formula	symmetry	method	result	experiment
BeIr2Li	P-6m2	r²SCAN	mean atomic volume 12.4 Å3/atom	-
In2C3N6	C2/m	r2SCAN+rVV10	formation energy per atom -0.05 eV atom⁻¹	-
Rh2WTaSi2	P21/m	time-dependent LDA	energy of the dominant peak in the electron energy-loss spectrum from time-dependent DFT 23.6 eV	-
SrCeO3	Pnma	r²SCAN	magnetic moment 0.00 μB/atom	-
Cu2HfSi2	I4/mmm	PBEsol	magnetic moment 0.00 μB/atom	-
AuLi3S2	Ibam	HSE06	mean atomic volume 17.1 Å3/atom	volume 17.04 Å³/atom (153 K, diffraction)
AgCaF3	R3c	HSE06	calculated smallest direct gap 4.41 eV	-
SnNb12GeSb2	Fm-3	anisotropic Eliashberg theory in r2SCAN	T_c (anisotropic Eliashberg, r2SCAN) 18.6 K	-